Task: estimate the an optimally tuned hybrid with spin-orbit coupling result for Rb6OSe2 [P-3m1].
Answer: calculated band gap 3.6 eV

Task: estimate the DFT (r2SCAN) result for Y2FeH6 [Fm-3m].
Answer: calculated band gap 0.0 eV

Q: What does hybrid DFT (HSE06) give for AsO2 [Pnma]?
A: The calculated band gap is 5.6 eV.

Task: estimate the HSE06 with spin-orbit coupling result for LiSbS2 [C2/c].
Answer: calculated band gap 0.6 eV

Task: estimate the DFT (r2SCAN) result for Cs3CuGe4 [Pmmn].
Answer: calculated band gap 1.1 eV

Task: estimate the DFT (PBEsol) result for CaIrB2 [Pnma].
Answer: calculated band gap 0.0 eV

Task: estimate the an optimally tuned hybrid with spin-orbit coupling result for AgI3 [C2].
Answer: calculated band gap 1.6 eV

Task: estimate the hybrid DFT (HSE06) result for sodium hexafluorohafnate [P2_1/c].
Answer: calculated band gap 9.5 eV

Task: estimate the DFT (r2SCAN) result for TlCrSe2 [R-3m].
Answer: calculated band gap 0.0 eV

Task: estimate the hybrid DFT (HSE06) result for LiMgZn3P3 [Cm].
Answer: calculated band gap 1.9 eV

Task: estimate the DFT (r2SCAN) result for Li2ThN2 [P-3].
Answer: calculated band gap 2.6 eV

Q: What does DD-RSH-CAM with spin-orbit coupling give for LiBaAgS2 [P3m1]?
A: The calculated band gap is 3.4 eV.

Task: estimate the hybrid DFT (HSE06) result for MgHgO2 [R-3m].
Answer: calculated band gap 3.2 eV

Q: What does hybrid DFT (HSE06) give for MoONCl [P2_1/m]?
A: The calculated band gap is 2.1 eV.

As measured, CuBS2 (I-42d) has a band gap of 3.61 eV (powder, UV-Vis diffuse reflectance).
Q: What does vdW-DF-cx give for CuBS2 [I-42d]?
A: The calculated band gap is 1.7 eV.

When HgSO4 (Pmn21) is measured, the band gap is 4.13 eV (298 K, UV-Vis-NIR transmittance).
Q: What does hybrid DFT (HSE06) give for HgSO4 [Pmn21]?
A: The calculated band gap is 3.2 eV.

Q: What does DFT (r2SCAN) give for 1T-VS2 [P-3m1]?
A: The calculated band gap is 0.0 eV.

Q: What does hybrid DFT (HSE06) give for SeO2 [Pna21]?
A: The calculated band gap is 4.2 eV.

In experiments on ZnSnP2 (I-42d), the band gap is 1.45 eV (298 K).
Q: What does G0W0 with spin-orbit coupling give for ordered chalcopyrite zinc tin phosphide?
A: The calculated band gap is 1.6 eV.

As measured, GaPO4 (P3121) has a band gap of 7.1 eV.
Q: What does hybrid DFT (HSE06) give for low-cristobalite gallium phosphate?
A: The calculated band gap is 6.6 eV.

Q: What does DFT (r2SCAN) give for MgScTe2 [P-3m1]?
A: The calculated band gap is 0.0 eV.

Q: What does r2SCAN+rVV10 give for stillwellite-type strontium borophosphate?
A: The calculated band gap is 6.2 eV.

Q: What does hybrid DFT (HSE06) give for lead tellurite [Cc]?
A: The calculated band gap is 3.8 eV.

Task: estimate the r2SCAN+rVV10 result for RaB2S4 [I4].
Answer: calculated band gap 3.2 eV